First-principles data

crystal  symmetry  lab value  functional  remark  result
wurtzite indium arsenide  P63mc  InAs (P63mc): highest zone-centre phonon = 217.2 cm⁻¹ (nanostructure, 78 K, Raman scattering)  GFN1-xTB (tight binding)  without LO-TO splitting  maximum zone-center phonon frequency (no LO-TO splitting) 232 cm-1
Ba3MgO4  R-3c  -  r²SCAN  -  computed band gap 2.52 eV
MnNiIrSn  Pmmm  -  LDA  -  E_f -0.03 eV atom⁻¹
TiMoN2  I41/amd  -  r²SCAN  -  E_f -1.06 eV atom⁻¹
Li2GeSe3  Imm2  -  DD-RSH-CAM  -  computed direct gap Eg,dir 2.237 eV
Ti4Ta4SeS3  I4mm  -  LDA  doubtful: it includes the strain energy of another functional's geometry  E_f -0.97 eV atom⁻¹
SrS2 (strontium disulfide)  I4/mcm  -  LDA  -  E_f -1.72 eV atom⁻¹
Sc3Ga2Al2N7  R-3m  -  r²SCAN  -  hole effective mass (harmonic mean over directions) 0.582 m₀